With r2SCAN meta-GGA, we obtain for Cs2Pt(CN)4 (Imma) a volume of 23.9 Å³/atom.
Calculations on C3H7ClOSn (P21/c, No. 14) with r2SCAN+rVV10 yield a volume of 11.0 Å³/atom. Experiment gives it a volume of 11.52 Å³/atom (150 K, diffraction).
Calculations on C12H12Br2Cl2CuN2 (P-1, No. 2) with r2SCAN+rVV10 yield a volume of 11.8 Å³/atom. As measured, it has a volume of 12.40 Å³/atom (111 K, diffraction).
Calculations on Al5Co2Ti4 (P2/m, No. 10) with r2SCAN meta-GGA yield a volume of 15.3 Å³/atom.
Calculations on Sn4La3Sr3 (Amm2, No. 38) with r2SCAN meta-GGA yield a volume of 35.1 Å³/atom.
With r2SCAN meta-GGA, we obtain for Pt2BaP2 (P4/nmm, No. 129) a volume of 20.7 Å³/atom.
Calculations on GaPtU (P-62m, No. 189) with r2SCAN meta-GGA yield a volume of 19.9 Å³/atom.
Calculations on Ir3RuY4 (I4/mmm, No. 139) with r2SCAN meta-GGA yield a volume of 19.8 Å³/atom.